AlZrTaO6 (P42nm), (110) surface by DFT (r2SCAN) -> γ_surf 1.06 J/m^2
Bi4MnFe3O12 (P1) by spin-polarised G0W0 from HSE06 -> height of the lowest empty d state above the conduction band bottom from one-shot GW on top of HSE06 0.00 eV
Na2CdCl4 (Pbam) by r²SCAN+rVV10 -> G-modulus 13 GPa, E-modulus 35 GPa
Sr2PbO4 (No. 55) by DFT (r2SCAN) -> formation energy per atom -2.27 eV per atom; vs experiment: formation enthalpy -1565 kJ/mol (powder, 298.15 K, isoperibol solution calorimetry in 6M HCl)
Sm2Ru5Ga9(103) surface (No. 139) by DFT (r2SCAN) -> γ_surf 1.55 J/m^2
H-phase Ti2AlC by PBEsol+DMFT at 600 K with a fixed double counting -> relative DMFT spectral weight of the magnetic ions at the poorer gap edge (taken as 0 for no gap or a gap set by a wide band) 0.00 %
KZnP (No. 194) by hybrid DFT (HSE06) -> calculated direct band gap 1.67 eV
Ti5TaC6 (C2/m) by DFT (r2SCAN) -> formation energy per atom -0.98 eV per atom
ScAsS4 (No. 2) by r²SCAN+rVV10 -> calculated E_gap 1.44 eV
Mn2Ga3 (No. 164) by DFT (r2SCAN) (remark: the magnetic order is undecided) -> largest local moment 3.38 μ_B, μ0M 0.96 T, magnitude of the spin polarization at the Fermi level 33 %, energy of the lowest non-ferromagnetic order relative to the ferromagnetic state 0.0 meV per magnetic atom
Ti3Ir3Al2 (P4/mmm) by DFT (r2SCAN) -> mass per unit volume 10.80 g/cm3, energy relative to competing phases 116 meV/atom, cohesive energy 6.19 eV per atom, N(EF) 0.45 per eV per atom
CaCoC2 (No. 38) by the RPA on formation and cohesion (on r²SCAN's orbitals) -> E_coh (RPA) 5.07 eV per atom
CaNi2O4 (Cmcm), (130) surface by DFT (r2SCAN) -> γ_surf 0.73 J/m^2
Y2P4O13 (No. 20) by DFT (r2SCAN) -> V/N 13.8 Å³ per atom; vs experiment: volume 13.56 Å³/atom (diffraction)
Sb2Se2S (No. 62) by r²SCAN+rVV10 -> K0 25 GPa
YFe4Al8(101) surface (No. 139) by DFT (r2SCAN) -> γ_surf 1.85 J/m^2